Simulation summary

| formula | space group | system | lab value | functional | elastic Debye temperature [K] |
|---|---|---|---|---|---|
| CuRu₃ | P6̄m2 | - | - | r2SCAN | 468.4 |
| D022 niobium trialuminide | I4/mmm | - | - | PET-OMAD-S (machine-learned potential) | 565.5 |
| α-hafnium metal | - | - | Debye temperature 252 K (compiled low-temperature limit) | PBEsol | 241.9 |
| AlGa₂SbAs₂ | I4̄m2 | - | - | PBEsol | 311.1 |
| RuNbSi | F4̄3m | - | - | PBEsol | 359.1 |
| nickeline (nickel monoarsenide) | - | pressurized to 2 GPa | - | PBEsol | 364.9 |
| Li₈SO₃ | Pm3̄m | - | - | PBEsol | 752.1 |
| WNb3 | P4/mmm | - | - | PBEsol | 260.5 |
| w-boron nitride | - | - | Debye temperature 1400 K (wurtzite, 300 K) | PBEsol | 1908 |
| B2 ZnY | - | - | Debye temperature 306.8 K (single crystal, from elastic constants, single-crystal elastic constants) | PBEsol | 289.7 |
| calcite-type ScBO3 | R-3c | - | - | PBEsol | 746.2 |
| ZnCS₃ | R3̄c | - | - | PBEsol | 366.2 |
| AlB2-type scandium diboride | - | - | Debye temperature 1020 K (AlB2 type) | PBEsol | 1121 |
| Ga2AlP3 | I-4m2 | - | - | PBEsol | 457.6 |
| Pb₃MgS₄ | Pm3̄m | - | - | MACE-MPA-0 (machine-learned potential) | 226.8 |
| MoTaC₂ | P6̄m2 | - | - | PBEsol | 613.9 |
| LiCs₃F₄ | Pm3̄m | - | - | PBE | 186.5 |
| HfZrCAs | P3m1 | - | - | PBEsol | 303.7 |
| RbAgCl2 | P4/mmm | - | - | PBEsol | 175.5 |
| ZnSiN₂ (zinc silicon nitride) | R3m | - | - | revPBE+D3(BJ) | 666.4 |
| Mg3ScB8 | P6/mmm | - | - | PET-OMAD-S (machine-learned potential) | 1052 |
| TiMoGe | P3m1 | - | - | PBEsol | 244.8 |
| CuAu-ordered AlGaN₂ | P4̄m2 | - | - | PBEsol | 722.6 |
| Mo₂CSi | P6̄m2 | - | - | r2SCAN | 638.2 |
| Mo₂WRu | Fm3̄m | - | - | PBEsol | 368.3 |
| Ga₂S₃ (digallium trisulfide) | R3̄c | - | - | PBEsol | 343.5 |
| SnAg₂Au | P6̄m2 | - | - | PBEsol | 139.4 |
| LiRb₃I₄ | Pm3̄m | - | - | PET-OMAD-S (machine-learned potential) | 118.5 |
| Al₂AgTi | P6̄m2 | - | - | PBEsol | 452.6 |
| SnAuPdSb | P3m1 | - | - | r2SCAN | 201.9 |
| ZnMgSe₂ | P3m1 | - | - | PBEsol | 244.4 |
| VTaN₂ | P6̄m2 | - | - | r2SCAN | 680.0 |